| crystal | space group | case | theory | remark | result | observed |
|---|---|---|---|---|---|---|
| trigonal YScGaN$_{3}$ | No. 156 | - | DFT-LDA | - | hole effective mass m$_{h}$* harmonically averaged over directions 0.670 m_e; Voigt–Reuss–Hill shear modulus 88.78 GPa; Young's modulus (Voigt–Reuss–Hill average) 233.3 GPa; C11 367.7 GPa; C12 150.3 GPa | - |
| monoclinic HfZrSi$_{2}$O$_{8}$ | No. 3 | - | LAK | doubtful | hole effective mass m$_{h}$* harmonically averaged over directions 2.467 m_e | - |
| K2ClBr | R-3m | +1% biaxial strain in the (0001) plane, other dimensions held | GGA-PBEsol | doubtful | hole effective mass m$_{h}$* harmonically averaged over directions 1.676 m_e | - |
| rhombohedral LaFeO3 | R-3c | -4.5% biaxial strain in the (0001) plane | GGA-PBE | - | hole effective mass m$_{h}$* harmonically averaged over directions 0.463 m_e; largest atomic spin magnetic moment 3.617 μB; E$_{strain}$ 61.91 meV/atom; average in-plane stress (tensile positive) -19.30 GPa | unstrained LaFeO3 (orthorhombic perovskite, Pnma): ordered moment = 4.6 μB (for Fe) |
| monoclinic LuScTa$_{2}$O$_{8}$ | No. 3 | - | GGA-PBE | - | hole effective mass m$_{h}$* harmonically averaged over directions 2.213 m_e | - |
| trigonal K$_{2}$Sn$_{2}$AsSb | No. 156 | uniaxially strained by -2% along [1$\bar{1}$00] | DFT-LDA | doubtful: the gap is so narrow that the bands may be inverted | hole effective mass m$_{h}$* harmonically averaged over directions 0.302 m_e | - |
| monoclinic YLuTa$_{2}$O$_{8}$ | No. 3 | - | GGA-PBEsol | - | hole effective mass m$_{h}$* harmonically averaged over directions 1.891 m_e | - |
| monoclinic ordered In$_{0.5}$Ga$_{0.5}$P | No. 8 | +1.5% uniaxial deformation along [100], cell otherwise fixed | r2SCAN+D4 | - | hole effective mass m$_{h}$* harmonically averaged over directions 0.217 m_e | - |
| trigonal ordered Sc$_{0.25}$Al$_{0.75}$N | No. 156 | - | DFT-LDA | - | hole effective mass m$_{h}$* harmonically averaged over directions 1.315 m_e | - |
| Sb$_{2}$Se$_{3}$ | - | ultrathin sheet | DFT-LDA | doubtful | hole effective mass m$_{h}$* harmonically averaged over directions 0.534 m_e | - |
| rhombohedral ordered Ga$_{0.5}$Al$_{0.5}$P | No. 160 | uniaxially strained by -3% along [1$\bar{1}$00] | GLLB-SC | - | hole effective mass m$_{h}$* harmonically averaged over directions 0.303 m_e | - |
| Sc2InAlO6 | Cm | on the lattice of Sc2GaAlO6 | GGA-PBE | - | hole effective mass m$_{h}$* harmonically averaged over directions 3.284 m_e | - |
| monoclinic Sc$_{3}$YB$_{2}$N$_{6}$ | No. 8 | (100) in-plane biaxial strain of -3% | DFT-LDA | doubtful | hole effective mass m$_{h}$* harmonically averaged over directions 1.447 m_e | - |
| orthorhombic TiHf$_{2}$O$_{6}$ | No. 21 | - | optB88-vdW | doubtful | hole effective mass m$_{h}$* harmonically averaged over directions 1.998 m_e | - |
| rhombohedral ordered Ge$_{0.5}$Si$_{0.5}$C | No. 160 | - | GGA-PBEsol | - | hole effective mass m$_{h}$* harmonically averaged over directions 0.424 m_e | - |
| orthorhombic AlB$_{3}$N$_{4}$ | No. 25 | at 2 gigapascals | DFT-LDA | - | hole effective mass m$_{h}$* harmonically averaged over directions 1.159 m_e | - |
| AlInGa2S6 | R3, No. 146 | (0001) plane strained biaxially by +2.4% | GGA-PBEsol | - | hole effective mass m$_{h}$* harmonically averaged over directions 0.654 m_e; E$_{strain}$ 12.01 meV/atom; average in-plane stress (tensile positive) 4.251 GPa | - |
| trigonal ordered In$_{0.5}$Al$_{0.5}$P | No. 156 | - | rev-vdW-DF2 | - | hole effective mass m$_{h}$* harmonically averaged over directions 0.292 m_e | - |
| rhombohedral ordered ZnS$_{0.5}$Te$_{0.5}$ | No. 160 | (0001) in-plane biaxial strain of -1.6% | GLLB-SC | - | hole effective mass m$_{h}$* harmonically averaged over directions 0.252 m_e | - |
| trigonal ZnSiN$_{2}$ | No. 156 | - | GLLB-SC | - | hole effective mass m$_{h}$* harmonically averaged over directions 0.701 m_e | - |
| Ge4SSe2Te | Pm | -2% biaxial strain in the (001) plane | r²SCAN | - | hole effective mass m$_{h}$* harmonically averaged over directions 0.362 m_e | - |
| CdSnZnO3 | Pmm2 | - | GGA-PBEsol | - | hole effective mass m$_{h}$* harmonically averaged over directions 0.948 m_e | - |
| ordered GaSe$_{0.5}$S$_{0.5}$ | - | ultrathin sheet, -0.5% in-plane biaxial strain | DFT-LDA | doubtful | hole effective mass m$_{h}$* harmonically averaged over directions 0.272 m_e | - |
| rhombohedral NaAgClBr | No. 160 | - | GGA-PBEsol | - | hole effective mass m$_{h}$* harmonically averaged over directions 1.107 m_e | - |
| Hf2ZrSiO8 | I-4m2 | +0.75% biaxial strain in the (001) plane | GGA-PBEsol | doubtful | hole effective mass m$_{h}$* harmonically averaged over directions 3.231 m_e | - |
| Zn2InAl3O8 | R-3m | +2.4% shear strain between [1-100] and [0001] | PBE+D3(BJ) | doubtful | hole effective mass m$_{h}$* harmonically averaged over directions 1.726 m_e | - |
| Ba2MgBr6 | P-3m1 | - | BLYP+D3(BJ) | - | hole effective mass m$_{h}$* harmonically averaged over directions 3.506 m_e | - |
| Ta2O5 | Pbam | +2.25% shear strain between [010] and [100] | GGA-PBEsol | doubtful | hole effective mass m$_{h}$* harmonically averaged over directions 5.774 m_e | - |
| orthorhombic ordered Sc$_{0.8}$In$_{0.2}$N | No. 71 | - | r2SCAN+rVV10 | - | hole effective mass m$_{h}$* harmonically averaged over directions 0.487 m_e | - |
| cubic TlO$_{4}$Cl | No. 216 | (110) in-plane biaxial strain of +0.75% | GGA-PBE | doubtful | hole effective mass m$_{h}$* harmonically averaged over directions 3.482 m_e | - |
| tetragonal Ba$_{2}$CaWS$_{6}$ | No. 87 | - | GGA-PBEsol | doubtful: the gap is so narrow that the bands may be inverted | hole effective mass m$_{h}$* harmonically averaged over directions 0.373 m_e | - |
| cubic K2SnBr6 | Fm-3m | +1.6% biaxial strain in the (001) plane, other dimensions held | GGA-PBEsol | doubtful | hole effective mass m$_{h}$* harmonically averaged over directions 1.079 m_e | - |